DFT results

Within SevenNet-0 (machine-learned potential), β-ErH2 in Fm-3m, #225 (-2% (110) biaxial strain) is found to have a volume of 11.0 Å³/atom. Experimentally, unstrained ErH2 (Fm-3m) has a volume of 11.20 Å³/atom (diffraction).
Er3Sb2Te in P-3m1, #164 was studied in HSE, where its net moment equals 1.52 μB/atom.
MgZnSe2 in R3m (at 6 GPa) was studied in HSE, where its calculated band gap equals 3.13 eV.
B2 PdIn (biaxially strained by +2% in the (111) plane, cell otherwise fixed) was studied in WC, where its density of states within about 0.2 eV of the Fermi level equals 0.382 states/eV per atom, its mean Fermi velocity equals 9.305 10⁵ m/s, its energy relative to the unstrained cell equals 11.09 meV/atom and its mean in-plane stress, positive in tension equals 5.262 GPa.
Within GGA-PBEsol, ScInN2 in C2/m is found to have a volume of 11.9 Å³/atom.
Within GGA-PBEsol, YbPt2Si2 in I4/mmm, #139 (remark: without LO-TO splitting) is found to have a top optical phonon of 445 cm-1.
Within r²SCAN, Nb8Ag in I4/mmm (+1% biaxial strain in the (001) plane, other dimensions held) is found to have a density of states within about 0.2 eV of the Fermi level of 0.953 states/eV per atom, an energy relative to the unstrained cell of 4.175 meV/atom and a mean in-plane stress, positive in tension of 3.559 GPa.
LiY4Zn2Al in R-3m, #166 was studied in PET-OMAD-S (machine-learned potential), where its shear modulus (Hill average) equals 26.31 GPa, its Young's modulus (Hill average) equals 67.33 GPa, its elastic constant C11 equals 99.77 GPa, its elastic constant C12 equals 34.38 GPa, its elastic constant C13 equals 21.05 GPa and its elastic constant C33 equals 106.2 GPa.
Within WC, elpasolite Cs2NaYF6 in Fm-3m is found to have a calculated band gap of 7.14 eV.
Within HISS+SOC, C15 TiCo2 in Fd-3m, #227 is found to have a volume of 11.7 Å³/atom. Measurements on it find a volume of 12.55 Å³/atom (diffraction).
LaTiPt2Zn in I-4m2, #119 was studied in r²SCAN, where its energy of formation equals -0.94 eV/atom.
PbSb2O6-type CaSb2O6 in P-31m, #162 (biaxially strained by -4.5% in the (0001) plane, cell otherwise fixed) was studied in PET-OMat-S+D3(BJ) (machine-learned potential), where its energy relative to the unstrained cell equals 68.62 meV/atom and its mean in-plane stress, positive in tension equals -19.97 GPa.